Calculated properties

Calculations on Y2PdZnO6 (R-3) with r2SCAN yield a volume of 11.7 Å³ per atom.

Calculations on orthorhombic CdZnS2 (No. 33) with Stillinger-Weber (force field) yield a volume of 22.2 Å³ per atom.

Calculations on NiHgC6N6 (Fm-3m) with SG4 yield a volume of 22.2 Å³ per atom.

Calculations on Ti2TaMo5 (P42/mmc) with EAM (force field) yield a volume of 16.2 Å³ per atom.

With HSE06, we obtain for rhombohedral LiLaSe2 (No. 166) a volume of 25.8 Å³ per atom.

Calculations on orthorhombic MnPSiO (No. 26) with PET-OMat-S (machine-learned potential) yield a volume of 17.4 Å³ per atom.

Calculations on orthorhombic YCo (No. 63) (uniaxial [100] strain of -1%) with WC yield a volume of 19.1 Å³ per atom.

With PBEsol, we obtain for tetragonal NaTaF6 (No. 132) a volume of 14.1 Å³ per atom.

With LDA, we obtain for AuS2Br (C2221) a volume of 24.7 Å³ per atom.

With PET-OMat-S (machine-learned potential), we obtain for tetragonal Hf4AgIn3 (No. 139) (+1% isotropic strain within the (100) plane) a volume of 21.3 Å³ per atom.

Calculations on rhombohedral In7Te10 (No. 155) (P = 1.5 GPa) with SevenNet-l3i5 (machine-learned potential) yield a volume of 35.5 Å³ per atom. Experimentally, In7Te10 (R32) at ambient pressure has a volume of 35.52 Å³/atom (diffraction).

With r2SCAN, we obtain for Ti2Au2AlIn (P-4m2) a volume of 19.7 Å³ per atom.

Calculations on orthorhombic C6H13ClN2 (No. 36) (P = 1 GPa) with HSE06+D3(BJ) yield a volume of 7.6 Å³ per atom. As measured, C6H13ClN2 (Cmc21) at ambient pressure has a volume of 8.37 Å³/atom (120 K, diffraction).

With r2SCAN+D3(BJ), we obtain for monoclinic TeBr (No. 12) a volume of 33.2 Å³ per atom.

With r2SCAN, we obtain for rhombohedral Ba4AgAu2Bi (No. 166) a volume of 35.5 Å³ per atom.

With r2SCAN, we obtain for monoclinic Cs4ZnCdSb2H2 (No. 6) (uniaxial [001] strain of +1%) a volume of 37.9 Å³ per atom.

With optPBE-vdW, we obtain for tetragonal Ag2HgGeS4 (No. 121) a volume of 24.2 Å³ per atom.

Calculations on orthorhombic EuZn (No. 62) with HSE12s yield a volume of 31.6 Å³ per atom. Measurements on EuZn (Pm-3m) find a volume of 27.61 Å³/atom (diffraction).

With PBEsol, we obtain for monoclinic Sn3Zn2CdS3Se3 (No. 8) a volume of 26.3 Å³ per atom.

With r2SCAN, we obtain for trigonal Li2WF6 (No. 163) a volume of 10.9 Å³ per atom.

With PET-OMat-S (machine-learned potential), we obtain for monoclinic MgPb3S4 (No. 12) a volume of 24.8 Å³ per atom.

Calculations on tetragonal CrRh4CoAl2 (No. 123) with r2SCAN yield a volume of 13.2 Å³ per atom.

Calculations on TiPd3 (Pmmn) (+1.5% biaxial strain in the (001) plane) with PBEsol yield a volume of 14.8 Å³ per atom. Measurements on unstrained TiPd3 (Pm-3m) find a volume of 13.94 Å³/atom (diffraction).

With SCAN, we obtain for tetragonal CsKH2Cl4 (No. 97) a volume of 26.8 Å³ per atom.

With EAM (force field), we obtain for orthorhombic CoCu (No. 51) (P = 20 GPa) a volume of 10.4 Å³ per atom.

With PET-MAD-S 1.6 (machine-learned potential), we obtain for trigonal Cu6Hf2TaAs6 (No. 162) a volume of 16.6 Å³ per atom.

Calculations on hexagonal RbY2TlSe4 (No. 187) (+2% isotropic strain within the (11-20) plane) with HSE06 yield a volume of 30.7 Å³ per atom.

Calculations on Pd2AuMg (P42/mmc) with PBEsol yield a volume of 15.6 Å³ per atom.

Calculations on Y2Zr2Rh3 (R-3m) (+0.5% biaxial strain in the (0001) plane) with PBEsol yield a volume of 20.7 Å³ per atom.

Calculations on rhombohedral CaRhF6 (No. 148) with SevenNet-l3i5 (machine-learned potential) yield a volume of 15.8 Å³ per atom.

Calculations on Pb3Hg2S5 (C2/m) with HSE06 yield a volume of 25.2 Å³ per atom.

Calculations on trigonal Ti4Al2CN (No. 162) (P = 20 GPa) with PBEsol yield a volume of 11.9 Å³ per atom.